DFT results

1. AlNiIO<sub>6</sub> (space group P4<sub>2</sub>nm), neutral vacancy on the aluminum sublattice (V<sub>Al</sub>): DFT-r2SCAN change of the net moment by a vacancy 1.95 μB
2. Sn<sub>7</sub>Ti<sub>8</sub>CuF<sub>48</sub> (space group P4/mmm): DFT-HSE06 calculated band gap 1.84 eV
3. Be<sub>2</sub>Ge<sub>2</sub>SbAs<sub>3</sub> (space group C2): DFT-r2SCAN formation energy -0.16 eV/atom
4. GaInNa<sub>2</sub>Ge<sub>4</sub>N<sub>8</sub> (space group P1): r²SCAN+rVV10 formation energy -0.36 eV/atom
5. Ti14V8SiCH3Se42 (space group P3): r²SCAN+rVV10 formation energy -1.06 eV/atom
6. MgCs<sub>2</sub>S<sub>3</sub> (space group P2<sub>1</sub>/c): r²SCAN+rVV10 formation energy -1.31 eV/atom
7. Ti<sub>5</sub>O<sub>7</sub> (space group C2/m): r²SCAN+U volume 11.2 Å³/atom
8. Ac6O5I6 (space group Pmm2): r²SCAN+rVV10 formation energy -2.87 eV/atom
9. BiLuO<sub>4</sub> (space group P4/nbm): DD-r²SCANH with spin-orbit coupling calculated band gap 2.75 eV
10. melilite-type ZnBa<sub>2</sub>Ge<sub>2</sub>OS<sub>6</sub>: DFT-r2SCAN bulk modulus 46 GPa
11. Mg<sub>10</sub>ZnO<sub>11</sub>HF (space group R3m): r²SCAN+rVV10 density 3.81 g/cm³, energy above competing phases 25 meV/atom, cohesive energy 5.10 eV/atom
12. PdCaAs (space group I4<sub>1</sub>md), (112) surface plane: RPBE (remark: on the Pd side of (112), next to Pd) barrier to splitting gaseous H2 in RPBE 0.18 eV, transition-state energy for splitting H2 in RPBE 0.18 eV, energy of H2's fragments side by side in RPBE -0.04 eV
13. Al<sub>9</sub>Ir<sub>3</sub>Lu<sub>2</sub> (space group Cmcm), (100) surface plane: DFT-r2SCAN surface energy 1.85 J/m2
14. Ga3AlO6 (space group Ia-3), ion: Cu, by: interstitial, directions: 1: a search for hops corrected in HSE06 (with a learned potential, which alone relaxed some or all structures) migration barrier for interstitial Cu along the easiest path, by HSE06 1.36 eV
15. Pt<sub>2</sub>PdAs (space group Cmcm): DFT-r2SCAN magnetic moment 0.00 μB/atom
16. Ti<sub>3</sub>Co<sub>9</sub>Si<sub>16</sub>B<sub>2</sub>O<sub>50</sub> (space group Cm): r²SCAN+U+rVV10 formation energy -2.57 eV/atom
17. antiferroelectric WMgPb<sub>2</sub>O<sub>6</sub>: r²SCAN+rVV10 magnetic moment 0.00 μB/atom
18. AgSbO<sub>3</sub> (space group F-43m): DFT-r2SCAN formation energy -1.15 eV/atom
19. ZnMg<sub>2</sub>O<sub>3</sub> (space group Immm): r²SCAN+rVV10 density 4.79 g/cm³, energy above competing phases 23 meV/atom, cohesive energy 4.86 eV/atom
20. Pd6AsS (space group P21/m): DFT-HSE06 density 10.11 g/cm³, energy above competing phases 46 meV/atom
21. Be<sub>3</sub>Ac<sub>4</sub>O<sub>9</sub> (space group R32): DFT-r2SCAN magnetic moment 0.00 μB/atom
22. BiYO<sub>3</sub> (space group R-3): DFT-r2SCAN electronic permittivity 4.25, lowest optical vibration at Γ 102 cm⁻¹, highest vibration at Γ, with the longitudinal shift 655 cm⁻¹
23. CoZrP (space group P-62m): DFT-r2SCAN bulk modulus 190 GPa
24. ThNF (space group Pnma): DFT-HSE06 calculated least direct gap 4.48 eV [lab value: ThNF (R-3m): band gap = 3.0 eV (approximate experimental value)]